Computed values

- HfMoCN [R3m, no. 160]: PET-MAD-S 1.6 (machine-learned potential) volume 11.1 Å³/atom
- Mn2Ge [P63/mmc, no. 194], -1% uniaxial strain along [0001]: DFT (PBEsol) mean transverse strain 0.091 %
- MgTi2C [R-3m, no. 166]: DFT (r2SCAN) volume 15.4 Å³/atom
- Mo4SSe3Te4 [Cm, no. 8], +3.6% shear strain between [010] and [100]: revTPSS electron effective mass 0.63 m_e
- Mn4Pt2Pd2CoNi3 [I4mm, no. 107]: DFT (PBEsol) magnetic moment 1.55 μB/atom
- Y2In2Ge2N [I4/mmm, no. 139]: DFT (PBEsol) volume 21.0 Å³/atom
- TiAu4 [Pnma, no. 62]: hybrid DFT (HSE06) volume 16.9 Å³/atom
- MnCoGe [P63/mmc, no. 194], -2.25% uniaxial strain along [11-20]: DFT (LDA) computed band gap 0.00 eV
- LaPd3 [P63/mmc, no. 194]: optPBE-vdW density of states within about 0.4 eV of the Fermi level 0.424 states/eV per atom
- β-Sn [I41/amd, no. 141], +2.4% uniaxial strain along [001]: SG4 volume 26.9 Å³/atom [expt.: unstrained Sn (I41/amd): volume 27.06 Å³/atom (298 K, diffraction)]
- YGaI2Cl2 [P-1], +2% biaxial strain in the (001) plane: vdW-DF (remark: doubtful) hole mass (harmonic mean over directions) 0.824 m_e
- Y4PtTe3 [Cmmm, no. 65]: DFT (PBEsol) computed band gap 0.00 eV
- SnGeS3, sheet: DFT (PBEsol) ionization potential 5.55 eV
- 2H-WSe2, +3.38% shear strain between [1-100] and [11-20]: mTASK computed smallest direct gap 1.692 eV [expt.: WSe2 (P63/mmc): smallest direct gap 1.69 eV (as the energy of the A exciton, extrapolated to 0 K, by reflectance contrast spectroscopy, on a flake 20 nm thick)]
- Ni7Au2 [P-62m]: DFT (r2SCAN) elastic constant C44 24.99 GPa, largest spin moment on one atom 0.887 μB
- PbZn3S3Te [R3m, no. 160]: hybrid DFT (HSE06) computed band gap 0.84 eV
- ordered Hf0.5Ti0.5Fe2 [P-3m1, no. 164]: DFT (PBEsol) transverse speed of sound in a polycrystal 2.912 km/s, elastic Debye temperature 412.3 K
- LiVC2O6 [R-3, no. 148]: vdW-DF-C09 magnetic moment 0.20 μB/atom
- B4N3P [Amm2, no. 38]: DFT (r2SCAN) density 3.283 g/cm³, mean distance to the nearest neighbour 1.634 Å, lattice constant a 2.730 Å, lattice constant b 5.525 Å, lattice constant c 7.796 Å, mean distance from the P site to its 4 nearest neighbours 1.810 Å
- Na2LiWO3Br3 [R3, no. 146]: HLE16 (remark: doubtful) hole mass (harmonic mean over directions) 1.408 m_e
- BaRa2In3Si3H3 [R3]: DFT (PBEsol) volume 23.3 Å³/atom
- MnCu5P [P4/mmm, no. 123]: SevenNet-l3i5 (machine-learned potential) (remark: doubtful: it relaxed to a cell whose proportions differ from the given one's by over 8%) volume 13.2 Å³/atom
- AuZn3 [Pmm2]: DFT (r2SCAN) formation energy -0.13 eV/atom [expt.: AuZn3 (Pm-3n): formation enthalpy -0.243 eV/atom (298 K)]
- Ba7Al3O2 [Cmmm, no. 65]: DFT (PBEsol) volume 30.9 Å³/atom